{"compound": "Ba2InO3F", "space_group": "P4/nmm", "system": "-2% (001) biaxial strain", "method": "r2SCAN+rVV10", "calculated electronic band gap [eV]": 2.8, "lab value": "unstrained Ba2InO3F (P4/nmm): band gap 4.28 eV (powder, diffuse reflectance)"}
{"compound": "NbCoMo4", "space_group": "Cmm2", "system": "on the lattice of NbWMo4", "method": "r2SCAN", "mean nearest-neighbor separation [angstrom]": 2.696, "mean distance d_avg of the 8 nearest atoms from the Co site [angstrom]": 2.700}
{"compound": "AlBP2", "space_group": "Pmn2_1", "system": "uniaxial strain ∥ [100]: +2.25%, transverse dimensions constant", "method": "r2SCAN", "calculated electronic band gap [eV]": 0.9}
{"compound": "Mg2Sn2SSe3", "space_group": "Pmm2", "method": "MACE-MPA-0 (machine-learned potential)", "average volume per atom [Å3/atom]": 24}
{"compound": "FrRbAg2Se2", "space_group": "C2/m", "method": "PET-MAD-S 1.6+D3(BJ) (machine-learned potential)", "maximum phonon frequency at Γ (simulation cell) [cm-1]": 169.6}
{"compound": "Mo3Co", "space_group": "Cmmm", "method": "r2SCAN", "ρ(300 K) [micro-ohm cm]": 13}
{"compound": "rock-salt SrO", "space_group": "Fm-3m", "system": "at 8 GPa", "method": "AM05", "electron effective mass m* [mₑ]": 0.49, "lab value": "SrO (Fm-3m) at ambient pressure: electron mass 0.77 m_e (polaron, Hall mobility)"}
{"compound": "TiVNi2Si4", "space_group": "P4/mmm", "method": "PBEsol", "DOS near E_F (about ±0.2 eV) [states/eV per atom]": 0.625, "spin polarization around the Fermi energy [%]": 21.50, "maximum local spin moment [μ_B]": 0.590}
{"compound": "Y2RuPtZn", "space_group": "Imm2", "method": "HSE06", "Debye temperature (elastic) [K]": 253.7}
{"compound": "Hf2V3Co", "space_group": "R-3m", "system": "+1% strain applied along the [11-20] axis", "method": "SevenNet-0 (machine-learned potential)", "lowest Γ-point phonon frequency excluding acoustic modes (imaginary reported as negative) [cm-1]": 48.48}
{"compound": "SiBiSe3", "space_group": "R-3", "method": "r2SCAN+D3(BJ)", "directional harmonic mean hole mass ⟨1/m_h*⟩⁻¹ [mₑ]": 0.510}
{"compound": "Ni4AuCuSn2", "space_group": "Amm2", "method": "r2SCAN", "total EPC strength λ": 0.304, "electron mean free path λ (300 K) [nm]": 7.579}
{"compound": "CdZnSSe", "space_group": "R3m", "method": "MACE-MPA-0 (machine-learned potential)", "lowest Γ-point phonon frequency excluding acoustic modes (imaginary reported as negative) [cm-1]": 26.37}
{"compound": "cubic Pt3Al", "system": "uniaxial strain ∥ [111]: -2.25%, transverse dimensions constant", "method": "HSE06", "calculated electronic band gap [eV]": 0.0}
{"compound": "Ga4PNSb2", "space_group": "Amm2", "method": "PET-OMat-S (machine-learned potential)", "average volume per atom [Å3/atom]": 22}
{"compound": "Sr3Al2As4", "space_group": "C2/c", "system": "-0.75% (100) biaxial strain", "method": "HSE06", "calculated E_g^dir [eV]": 1.782}
{"compound": "Pd2CuIn", "space_group": "P4/mmm", "method": "PBEsol", "DOS near E_F (about ±0.2 eV) [states/eV per atom]": 0.233, "average Fermi velocity [10⁵ m/s]": 6.581, "arithmetic mean of the Voigt and Reuss shear moduli [GPa]": 64.40, "modulus of elasticity (Hill average) [GPa]": 170.7, "elastic constant C11 [GPa]": 223.1, "elastic constant C12 [GPa]": 126.1}
{"compound": "AlInS2Se", "space_group": "Cc", "method": "LDA", "remark": "doubtful: it includes the strain energy of another functional's geometry", "ΔE_f [eV atom⁻¹]": -0.8}
{"compound": "Cu2STe", "space_group": "R3m", "method": "r2SCAN", "lowest Γ-point phonon frequency excluding acoustic modes (imaginary reported as negative) [cm-1]": 38.52}
{"compound": "SrCoO6Br", "space_group": "P312", "method": "DD-RSH-CAM", "calculated electronic band gap [eV]": 4.7}
{"compound": "Au3Zn2Al", "space_group": "Cmmm", "method": "PBEsol", "ΔE_f [eV atom⁻¹]": -0.3}
{"compound": "Li2CuBi", "space_group": "F-43m", "method": "PBEsol", "DOS near E_F (about ±0.2 eV) [states/eV per atom]": 0.041, "arithmetic mean of the Voigt and Reuss shear moduli [GPa]": 27.97, "modulus of elasticity (Hill average) [GPa]": 70.79, "elastic constant C11 [GPa]": 66.14, "elastic constant C12 [GPa]": 42.39, "elastic constant C44 [GPa]": 49.04}
{"compound": "Sc4HfTiIr6", "space_group": "C2/m", "method": "PET-OMat-S (machine-learned potential)", "lowest Γ-point phonon frequency excluding acoustic modes (imaginary reported as negative) [cm-1]": 63.85}
{"compound": "VSeCl", "space_group": "P21/m", "method": "LDA", "remark": "doubtful: the result may owe much to the strain of another method's geometry", "magnetization M [μB/atom]": 0.1}